First-principles data

Calculations on PbPtO4 [I4_1md] with MACE-MPA-0 (machine-learned potential) yield a mean atomic volume of 13.1 Å^3/atom. With evGW0@PBEsol, we obtain for ordered Cd0.375Hg0.625O [P1] (at 4 GPa) a calculated band gap of 1.39 eV. With r2SCAN+D3(BJ), we obtain for TiS2Br2 [C2/m] (remark: doubtful) an electron band mass of 2.51 m_0. With EAM (force field), we obtain for CoNi3 [P4/nmm] a GH of 79.73 GPa, an aggregate Young's modulus Y (VRH) of 208.4 GPa, a stiffness matrix element C11 of 313.7 GPa, a stiffness matrix element C12 of 75.83 GPa, a stiffness matrix element C13 of 150.0 GPa and a stiffness matrix element C33 of 237.2 GPa. Calculations on Sc2AlNbO7 [C2/m] (C2/m order with 0% unlike pairs) with optPBE-vdW yield a total-energy difference E − E(ordered Cm) of 78.97 meV atom⁻¹. With GGA-PBEsol, we obtain for VAu4 [C2/m] (-2.4% biaxial strain in the (001) plane) a mean atomic volume of 16.1 Å^3/atom. With rVV10, we obtain for Hf4VS8Te2 [P3m1] a heat of formation of -1.37 eV/atom. With GGA-PBEsol, we obtain for KAlSe2 [I4/mcm] a heat of formation of -1.10 eV/atom. Calculations on anti-ThCr2Si2-type Gd2BiO2 (+3% shear strain between [001] and [100]) with r²SCAN yield a density of electronic states g(E) within roughly 0.2 eV on either side of the Fermi level of 0.127 states/eV per atom, a spin polarization near the Fermi level of -3.22 %, a maximum site-projected spin moment of 6.913 Bohr magnetons, a strain energy per atom of 1.397 meV atom⁻¹ and a shear stress σs of 0.716 GPa. Calculations on Ni3Pd3Sn2 [P2_1/m] (+3% shear strain between [001] and [010]) with r²SCAN yield a density of electronic states g(E) within roughly 0.4 eV on either side of the Fermi level of 0.658 states/eV per atom, a strain energy per atom of 2.516 meV atom⁻¹ and a shear stress σs of 1.829 GPa. Calculations on Pb5S2SeTe2 [I4mm] (+2.4% biaxial strain in the (110) plane) with BLYP yield an electron band mass of 1.56 m_0. Calculations on Sn3Pt2Se10 [P-3m1] (on the lattice of Sn3Pt2S10) with HSE06+D3(BJ) yield a calculated band gap of 0.00 eV. Calculations on YGaI2Cl2 [P-1] (-1% biaxial strain in the (001) plane) with r2SCAN+rVV10 (remark: doubtful) yield an electron band mass of 1.41 m_0. Calculations on Cs3PoF [Pm-3m] with PET-MAD-S 1.6 (machine-learned potential) yield a heat of formation of -1.87 eV/atom. With CAM-B3LYP, we obtain for ZnGaSbS [R3m] a calculated band gap of 3.22 eV. Calculations on TiAgF6 [Fm-3m] (on the lattice of HfAgF6) with GGA-PBEsol yield a density of electronic states g(E) within roughly 0.2 eV on either side of the Fermi level of 0.695 states/eV per atom. Calculations on C16H10CdN4O2 [P-1] with HSE06+D3 yield a D_calc of 1.972 g cm⁻³, an average nearest-neighbor distance of 1.204 angstrom, a unit-cell edge length a of 3.890 angstrom, a b-axis lattice constant of 8.602 angstrom, a length of lattice vector c of 10.64 angstrom and an avg. NN distance at the Cd site (2 neighbors) of 2.232 angstrom. With rVV10, we obtain for CFN [Pmmn] (remark: doubtful) a harmonic mean of the directional hole effective masses of 2.487 m_0. With SCAN, we obtain for Ge2Si [I4/mmm] (started as I4/mmm) a density of electronic states g(E) within roughly 0.2 eV on either side of the Fermi level of 0.402 states/eV per atom and an average band velocity magnitude at EF of 12.21 10⁵ m/s. With GGA-PBEsol, we obtain for Y2V2O7 [Fd-3m] (+2.25% biaxial strain in the (111) plane) a mean atomic volume of 11.5 Å^3/atom. With r²SCAN, we obtain for MgCePt2P2 [P-3m1] a D_calc of 9.441 g cm⁻³, an average nearest-neighbor distance of 2.565 angstrom, a unit-cell edge length a of 4.096 angstrom, a length of lattice vector c of 7.464 angstrom and an avg. NN distance at the Pt site (3 neighbors) of 2.376 angstrom. With r²SCAN, we obtain for TiV2Ge2 [P4/mbm] a density of electronic states g(E) within roughly 0.2 eV on either side of the Fermi level of 0.402 states/eV per atom. Calculations on Fe5Pt4Co [P4/mmm] with GGA-PBEsol yield a heat of formation of -0.15 eV/atom. With HSE06+D3, we obtain for CO2 [Pnma] a calculated minimum direct band gap of 8.437 eV and a harmonic mean of the directional hole effective masses of 3.962 m_0. Calculations on HMgOF [Pmn2_1] with HSE yield a calculated band gap of 7.01 eV. Calculations on Al5Sb3Te3 [Pmm2] with PBEsol+D3 yield a calculated minimum direct band gap of 0.859 eV. With PBEsol+DMFT, we obtain for CsCoBr3 [P6_3/mmc] a largest local d moment surviving at long times in the paramagnet of 2.924 Bohr magnetons and a max. d-shell μ_inst of 2.939 Bohr magnetons. With r²SCAN, we obtain for YRh2P2 [P4/nmm] (+2% uniaxial strain along [001], other dimensions held) a density of electronic states g(E) within roughly 0.2 eV on either side of the Fermi level of 0.471 states/eV per atom and a uniaxial stress (tension positive) of 5.062 GPa. With GGA-PBEsol, we obtain for HgZnSe2 [P-4m2] (Pm order with 67% unlike pairs) a calculated band gap of 0.00 eV. With PBEsol+SOC, we obtain for quaternary Heusler CrFeCoGe (-1.6% biaxial strain in the (001) plane) a magnetic moment per atom of 0.75 Bohr magnetons per atom. As measured, unstrained CrFeCoGe (F-43m) has a saturation moment per atom of 0.75 μB (polycrystal, 5 K, M(H) in a PPMS). Calculations on NS2 [P-1] (at 4.5 GPa) with DFT-LDA yield a calculated band gap of 0.47 eV. Calculations on Hg2Pb4SeTe5 [P3m1] with HSEsol yield a calculated band gap of 0.51 eV.